tetragonal WSi2 (I4/mmm) / revPBE+D3 / volume 13.0 Å³/atom [measured: volume 13.48 Å³/atom (diffraction)]
Fe2P-type Pt₂Ge / r2SCAN / volume 15.6 Å³/atom
LBO (lithium triborate) / r²SCAN+D3 / volume 8.8 Å³/atom [measured: volume 9.11 Å³/atom (198 K, diffraction)]
silver tungstate (#34) / SCAN / volume 13.4 Å³/atom
B2 NiAl (Pm-3m) / r²SCAN+D4 / volume 11.6 Å³/atom [measured: volume 11.96 Å³/atom (diffraction)]
RbBiGeS₄ (#14) / r²SCANh / volume 28.3 Å³/atom [measured: volume 27.41 Å³/atom (153 K, diffraction)]
Tl₂Hg₃S₄ (#15) / MS2 / volume 26.0 Å³/atom [measured: volume 25.07 Å³/atom (293 K, diffraction)]
sodium triborate (#14) / PET-MAD (a learned potential that was trained on r²SCAN), at its own relaxed structure and not DFT's / volume 11.0 Å³/atom [measured: volume 11.12 Å³/atom (diffraction)]
Ag₅SbS₄ (#36) / PBE+D3 / volume 20.0 Å³/atom [measured: volume 20.87 Å³/atom (diffraction)]
BeTe (F-43m) / RPBE / volume 23.4 Å³/atom
Tl3AsS4 (Pnma) / r²SCANh / volume 28.6 Å³/atom [measured: volume 27.39 Å³/atom (diffraction)]
ytterbium (#225) / vdW-DF2 / volume 36.6 Å³/atom [measured: Yb (P63/mmc): volume 41.63 Å³/atom (diffraction)]